Calculated properties

r2SCAN gives Föppl-structure dilithium peroxide an average electron effective mass of 0.89 m0. LDA gives MnZn3 in P6_3/mmc, #194 an atomic volume of 12.3 Å3/atom. Experiment gives MnZn3 (Pm-3m) a volume of 14.38 Å³/atom (diffraction). SevenNet-l3i5 (machine-learned potential) predicts that MgSe2O5 in C2/c has a formation enthalpy of -1.31 eV per atom. PBEsol predicts that Ga2AlN2Sb in P3m1, #156 has a lowest zone-centre optic mode frequency (negative when imaginary) of 40.57 cm^-1. SCAN predicts that PtNiGeSi in Pm, #6 ((001) in-plane biaxial strain of -1.2%) has a DOS within ~0.2 eV of E_F of 0.357 states/eV per atom. revPBE+D3(BJ) gives InAlPSb in Pmm2, #25 ((001)-plane biaxial strain: +2%, cell clamped out of plane) an E_strained − E_unstrained of 8.644 meV per atom and an average in-plane stress (σ_xx + σ_yy)/2 (tensile > 0) of 2.524 GPa. LDA predicts that SnHfO4 in F-43m, #216 has an ε(0) of 3.9. EAM (force field) predicts that Zr2Ag in Cmmm, #65 has an energy relative to the I4/mmm ordering of 1.493 meV per atom. SevenNet-l3i5 (machine-learned potential) gives LiNbO3-type zinc metatitanate in R3c, #161 an atomic volume of 10.6 Å3/atom. PBE+D3+U gives Zn2SeTe in P3m1 a lowest zone-centre optic mode frequency (negative when imaginary) of 41.29 cm^-1. PBEsol predicts that IrCo2Ni in R-3m (remark: not the ground state) has a total magnetic moment per atom of 1.17 Bohr magnetons per atom. LDA gives a sheet of Sb2O2ClBr (uniaxially strained in-plane by +4.8%, normal to a shortest lattice vector) a calculated E_g of 1.73 eV. B3LYP predicts that MgHfO3 (magnesium hafnate) in C2/m, #12 (cell parameters taken from MgTiO3) has a calculated lowest direct band-gap energy E_dir of 6.080 eV. r2SCAN predicts that Nb5C2Ge2Sn in R3m, #160 has a formation enthalpy of 0.20 eV per atom. MACE-MPA-0 (machine-learned potential) gives InScO3 in P3m1, #156 (remark: without LO-TO splitting) a highest optical phonon frequency at Γ of 542 cm^-1. PBE gives Ba2ZrRuO6 in Fm-3m, #225 ((001) in-plane biaxial strain of -3%) a total magnetic moment per atom of 0.20 Bohr magnetons per atom. RPBE predicts that HfTiSi4 in F222 has a formation enthalpy of -0.48 eV per atom. r2SCAN+rVV10 predicts that V6GeSi in Pm-3, #200 has a DOS within ~0.2 eV of E_F of 1.347 states/eV per atom. CHGNet 0.3.0 (machine-learned potential) predicts that HfNbO4 in R-3m, #166 (uniaxial [0001] strain of +1.2%) has an E_strained − E_unstrained of 0.913 meV per atom and an applied uniaxial stress (σ > 0 for tension) of 1.989 GPa. PBE gives ZrWSi2 in Pmmm an atomic volume of 16.2 Å3/atom. PET-OMat-S (machine-learned potential) gives cubic potassium germanium triiodide an atomic volume of 42.3 Å3/atom. PET-OMAD-S (machine-learned potential) predicts that Mg2CdZnS4 in Pm, #6 ((010)-plane biaxial strain: +2.25%, cell clamped out of plane) has an E_strained − E_unstrained of 9.493 meV per atom and an average in-plane stress (σ_xx + σ_yy)/2 (tensile > 0) of 2.901 GPa. r2SCAN predicts that beta-Sn3N4 in P63/m (-2% biaxial strain in the (0001) plane) (remark: doubtful) has an E_strained − E_unstrained of 10.13 meV per atom. PBE gives Hf3ZrO8 in P-1, #2 an average electron effective mass of 0.92 m0.